Calculated properties

Sb2OSe2 (C2/m) / MACE-MPA-0+D3(BJ) (machine-learned potential) (remark: without LO-TO splitting) / maximum zone-center phonon frequency (no LO-TO splitting) 520 cm^-1
Sc2CH2 (P-3m1) / HSE06+D3(BJ) (remark: without LO-TO splitting) / maximum zone-center phonon frequency (no LO-TO splitting) 1247 cm^-1
CaAg (Cmcm) / PET-OMAD-S (machine-learned potential) (remark: without LO-TO splitting) / maximum zone-center phonon frequency (no LO-TO splitting) 190 cm^-1
Ti4ZnInC2 (P-6m2) / r2SCAN meta-GGA (remark: without LO-TO splitting) / maximum zone-center phonon frequency (no LO-TO splitting) 634 cm^-1
ZrTaSi (I4/mmm), +4.5% shear strain between [001] and [100] / HSE12 (remark: without LO-TO splitting) / maximum zone-center phonon frequency (no LO-TO splitting) 364 cm^-1
ScInS2 (P63/mmc) / r2SCAN meta-GGA (remark: without LO-TO splitting) / maximum zone-center phonon frequency (no LO-TO splitting) 367 cm^-1
TcNiPdSe6 (P312) / rVV10 (remark: without LO-TO splitting) / maximum zone-center phonon frequency (no LO-TO splitting) 219 cm^-1
ordered Ga0.25Al0.75P0.5As0.5 (R3m), on the lattice of GaAl3P2Sb2 / N12 (remark: without LO-TO splitting) / maximum zone-center phonon frequency (no LO-TO splitting) 390 cm^-1
BaZnO2 (P3121), -3.6% uniaxial strain along [0001] / GGA-PBEsol (remark: without LO-TO splitting) / maximum zone-center phonon frequency (no LO-TO splitting) 618 cm^-1
WAl5 (R32) / AM05 (remark: without LO-TO splitting) / maximum zone-center phonon frequency (no LO-TO splitting) 420 cm^-1
Al2B3N5 (R3m) / GGA-PBEsol (remark: without LO-TO splitting) / maximum zone-center phonon frequency (no LO-TO splitting) 1205 cm^-1
zircon-type LuVO4 (I41/amd), +0.8% biaxial strain in the (001) plane / SevenNet-0+D3(BJ) (machine-learned potential) (remark: without LO-TO splitting) / maximum zone-center phonon frequency (no LO-TO splitting) 878 cm^-1 [observed: unstrained LuVO4 (I41/amd): highest zone-centre phonon 900 cm⁻¹ (single crystal, polarized micro-Raman spectroscopy)]